Simulation summary

formula	space group	case	theory	remark	result	observed
β-AlGaO$_{3}$ (100)	-	17.5 Å thick film	HSE06@PBE	-	computed band gap 5.02 eV	AlGaO3 (alloy, R-3c): band gap = 6.45 eV (film, XPS energy-loss onset)
ordered In$_{0.25}$Al$_{0.75}$As	R3m	neutral vacant In site, 32-site supercell, all Δμ = 0 relative to the elemental phases	LDA	doubtful: it includes the strain energy of another functional's geometry	formation energy E$_{f}$ 3.52 eV	-
Si2CGe	P3m1	-	PBE	-	D(E) averaged from about 0.2 eV below to about 0.2 eV above E$_{F}$ 0.242 states/eV per atom	-
Cu2SeBr	R3m	Cl substituting for Br, 1 in 7	PBEsol	-	D(E) averaged from about 0.4 eV below to about 0.4 eV above E$_{F}$ 0.513 states/eV per atom	-